Computed values

r²SCAN+D3(BJ) run on NbOCl3 [P42/mnm, no. 136], (001) plane strained biaxially by -2.4% finished: average volume per atom = 21.6 Å3/atom; vs measured: unstrained NbOCl3 (P42/mnm): volume = 23.40 Å³/atom (diffraction)
PBEsol run on ordered SrHf0.5Ti0.5O3 [Amm2, no. 38], (001) plane strained biaxially by +3% finished: m_e* = 2.84 mₑ
PBEsol run on Ti2AlN [P63/mmc], +0.5% biaxial strain in the (10-10) plane finished: average volume per atom = 13.0 Å3/atom
MACE-MPA-0 (machine-learned potential) run on ordered NbZr0.5Ti0.5O4 [Pmm2, no. 25] finished: average volume per atom = 11.1 Å3/atom
Stillinger-Weber (force field) run on ordered ZnS0.875Se0.125 [Pm, no. 6], -1.5% strain applied along the [010] axis finished: average volume per atom = 20.2 Å3/atom
PBEsol run on CaMgFeH6 [F-43m], +1.5% biaxial strain in the (110) plane, other dimensions held finished: lowest optical-branch frequency at the BZ center (negative for an imaginary mode) = 163.8 cm⁻¹
PBEsol+D3 run on Na3AsP2H18 [P-3m1, no. 164], (10-10) plane strained biaxially by +1.5% finished: theoretical energy band gap = 0.00 eV
PBEsol run on TiSiC2 [P3m1] (remark: doubtful) finished: m_e* = 0.76 mₑ
PET-MAD-S 1.6 (machine-learned potential) run on YScIn2N4 [Pmmm], +2% uniaxial strain along [001] finished: E_strained − E_unstrained = 4.903 meV atom⁻¹, σ (uniaxial, tension positive) = 6.047 GPa
EAM (force field) run on Fe2Co2PdNi [P4/mmm] finished: lowest optical-branch frequency at the BZ center (negative for an imaginary mode) = 120.9 cm⁻¹
PBEsol run on cubic PbTiO3 [Pm-3m, no. 221] finished: K_0 = 190 GPa; vs measured: PbTiO3 (P4mm): bulk modulus = 81.56 GPa
r²SCAN+rVV10 run on Sn2CSi [P3m1] (remark: doubtful: it includes the strain energy of another functional's geometry) finished: ΔH_f = 0.56 eV atom⁻¹
PBE run on MnMg4S5 [P3m1] finished: average volume per atom = 22.9 Å3/atom
PW91 run on Au8O3S [P-42m, no. 111], (001) plane strained biaxially by +0.8% finished: m_e* = 0.62 mₑ
PW91 run on HgZnS2 [P3m1], -1.6% uniaxial strain along [0001] finished: average volume per atom = 23.0 Å3/atom
GW (G₀W₀@LDA) run on ZrTiO4 [P-4m2] finished: theoretical energy band gap = 4.00 eV; vs measured: ZrTiO4 (alloy, Pbcn): band gap = 3.65 eV (diffuse reflectance at room temperature)
LDA run on ordered Ta0.5Nb0.5MoSe4, sheet, uniaxial ΔL/L_0 = +1.5% along the in-plane direction orthogonal to a shortest lattice vector finished: work function Φ = 5.74 eV
PET-OMat-S (machine-learned potential) run on VCoSi (vanadium cobalt silicide) [F-43m, no. 216], biaxially strained by +3% in the (001) plane, cell otherwise fixed finished: E_strained − E_unstrained = 30.10 meV atom⁻¹, average in-plane stress (tensile positive) = 11.37 GPa
PBE run on InGa2Al3N6 (indium gallium aluminum nitride) [Cm, no. 8] finished: m_e* = 0.21 mₑ
r2SCAN run on ordered Sc0.5In0.5N [C2/m, no. 12] finished: shortest In–X distance (X in the first shell) = 2.295 Å, distance from indium to the furthest atom in its first coordination sphere = 2.359 Å
PET-OMat-S+D3(BJ) (machine-learned potential) run on CaCu2O2 (calcium copper oxide) [I41/amd, no. 141], (001) plane strained biaxially by -1% finished: average volume per atom = 12.6 Å3/atom
PET-OMAD-S (machine-learned potential) run on cubic RbPbI3 [Pm-3m, no. 221] finished: average volume per atom = 48.5 Å3/atom
SCAN run on ordered PbSi0.5Ge1.5 [P3m1, no. 156], (0001) plane strained biaxially by +3% finished: theoretical energy band gap = 0.00 eV
r2SCAN run on cubic AlP finished: density = 2.341 g/cm3, average nearest-neighbor distance ⟨d_NN⟩ = 2.372 Å, lattice parameter along the a axis = 5.479 Å, average Al-site bond length (4 nearest neighbors) = 2.372 Å; vs measured: density = 2.424 g/cm³ (zincblende, calculated from unit cell), a = 5.463 Å (synthesised from stoichiometric elements, X-ray diffraction)
r2SCAN run on PdCoOTe [R3m, no. 160] finished: D(E) averaged from about 0.2 eV below to about 0.2 eV above E_F = 0.461 states/eV per atom, ⟨v_F⟩ = 4.749 10⁵ m/s, near-E_F spin polarization = -37.04 %, max. atomic spin moment m_s = 2.374 μB
PBE run on Ga3Al3As5Sb [P3m1, no. 156], (10-10) plane strained biaxially by -1.5% finished: E_strained − E_unstrained = 4.525 meV atom⁻¹, average in-plane stress (tensile positive) = -1.961 GPa
rVV10 run on SnGeSbGaSe5 [P3m1, no. 156] finished: average volume per atom = 25.7 Å3/atom
PET-OMat-S (machine-learned potential) run on Hg3Zn3SeTe5 [P3m1, no. 156] finished: ΔH_f = -0.30 eV atom⁻¹
PBE run on AlInMnNi intermetallic [P4/mmm, no. 123], (001) plane strained biaxially by +3% finished: D(E) averaged from about 0.2 eV below to about 0.2 eV above E_F = 0.558 states/eV per atom, near-E_F spin polarization = -6.22 %, max. atomic spin moment m_s = 2.949 μB, E_strained − E_unstrained = 8.473 meV atom⁻¹, average in-plane stress (tensile positive) = 3.329 GPa
PET-OMat-S (machine-learned potential) run on TmNi2B2C [I4/mmm, no. 139], [001], [100] shear strain component = +1.5% finished: E_strained − E_unstrained = 0.372 meV atom⁻¹, shear stress τ = 0.784 GPa
PBE run on Mg2AsTe2 [P63/mmc, no. 194] finished: D(E) averaged from about 0.2 eV below to about 0.2 eV above E_F = 0.674 states/eV per atom
PBE run on LiGaBr4, sheet finished: ionization potential = 7.00 eV